Computed values

1. potassium uranate [#139]: r2SCAN net spin moment 0.00 μ_B/atom
2. NiS3 [Pnnm]: r²SCAN+rVV10 formation energy per atom -0.30 eV per atom
3. Bi2 Ge2 Po1 Te4 [#156]: r²SCAN+D4 net spin moment 0.00 μ_B/atom
4. rock-salt rhenium monocarbide, nonmagnetic calculation: r2SCAN formation energy per atom 0.94 eV per atom
5. C2 Ga1 Na1 O6 [#148]: r2SCAN density ρ 3.51 g cm⁻³, energy relative to competing phases -65 meV/atom, atomisation energy per atom 5.39 eV per atom
6. B1 Ca2 N5 [#166]: PBE formation energy per atom -0.72 eV per atom
7. CuSe6Cl2 [P-1]: r²SCAN+rVV10 atomic volume 24.9 Å³ per atom
8. Ge1 Pt1 Y1 [#187]: r2SCAN net spin moment 0.00 μ_B/atom
9. K3 O4 Sb1 [#31]: DD-r²SCANH with spin-orbit coupling difference between the lowest direct and fundamental band gaps (E_dir − Eg) in DD-r2SCANH 0.01 eV
10. Cs1 Rb2 Se2 Tl1 [#31]: HSE06 theoretical Eg^dir 2.18 eV
11. Na2LiScO2(N3)2 [C2/m]: DD-r²SCANH theoretical Eg 6.46 eV
12. Fe1 O5 Sr4 [#47]: r2SCAN maximum local magnetic moment 3.23 Bohr magnetons, magnetisation μ0M 0.00 T, magnetic energy difference ΔE = E_other − EFM (lowest-energy other order) -118 meV per magnetic atom
13. Au1 Sr1 Te3 Y1 [#63]: r²SCAN+rVV10 theoretical Eg 0.91 eV
14. scandium(III) sulfide [#70]: r2SCAN formation energy per atom -2.20 eV per atom [measured: formation enthalpy = -1171.5 kJ/mol, or -2.4284 eV/atom (298 K)]
15. Na2PdH3 [Fmm2]: HSE06 net spin moment 0.00 μ_B/atom
16. F1 Fe4 O5 [#1]: r²SCAN+U density ρ 5.08 g cm⁻³, energy relative to competing phases 42 meV/atom
17. potassium tetrafluoromanganate(III) [#12]: r²SCAN+U+rVV10 (remark: the magnetic order is undecided) maximum local magnetic moment 3.23 Bohr magnetons, magnetisation μ0M 0.53 T, magnetic energy difference ΔE = E_other − EFM (lowest-energy other order) 0.0 meV per magnetic atom [measured: KMnF4 (phase not stated): ordered moment = 2.83 μB (for Mn, 1.5 K, neutron powder diffraction)]
18. Na4 Ni1 O4 [#137]: r2SCAN density ρ 2.59 g cm⁻³, energy relative to competing phases 126 meV/atom, atomisation energy per atom 3.50 eV per atom
19. Er1 Li1 Mg3 O5 [#44]: the learned potential PET-OMat, at its own relaxed structure and not DFT's volume V after geometry optimisation with a machine-learned force field 10.62 Å³ per atom, MLIP formation energy (MLIP-relaxed structures) -2.763 eV per atom, ML-potential decomposition energy (negative if stable, all structures relaxed with the same potential) 54 meV/atom
20. CaHf4O9 [I-4]: r2SCAN atomic volume 11.8 Å³ per atom
21. S4 Ta1 Tl3 [#217]: HSE06 net spin moment 0.00 μ_B/atom
22. Sc8Rh7 [Pm-3m]: PBE formation energy per atom -0.91 eV per atom
23. Cs2GeF6 [P63mc]: PBE density ρ 4.05 g cm⁻³, energy relative to competing phases 8 meV/atom, atomisation energy per atom 4.11 eV per atom [measured: Cs2GeF6 (I1_1, Fm-3m): density = 4.1 g/cm³]
24. Ba2Sb2As [Fmmm]: PBE atomic volume 34.8 Å³ per atom
25. T′-Pr2CuO4 [I4/mmm]: PBE atomic volume 14.3 Å³ per atom [measured: volume = 13.69 Å³/atom (diffraction)]
26. Br2 Cl4 Mn1 Tc1 [#5]: r²SCAN+U net spin moment 0.00 μ_B/atom
27. Al2 B2 O11 P2 [#5]: DD-r²SCANH theoretical Eg 10.99 eV
28. Li2 P1 S3 [#162]: r2SCAN net spin moment 0.00 μ_B/atom
29. ZrSn(BO3)2 [R-3]: HSE06 theoretical Eg^dir 4.64 eV
30. F1 O1 Rh1 [#84]: r2SCAN high-frequency dielectric constant ε∞ (r2SCAN) 9.47
31. hexagonal rubidium manganese trichloride [#194]: r²SCAN+U largest altermagnetic splitting between spin-up and spin-down bands 0.02 eV, energy of the lowest non-altermagnetic order relative to the lowest altermagnetic order 5.6 meV per magnetic atom
32. Al4 Gd1 Sc4 Y1 [#113]: r2SCAN formation energy per atom -0.38 eV per atom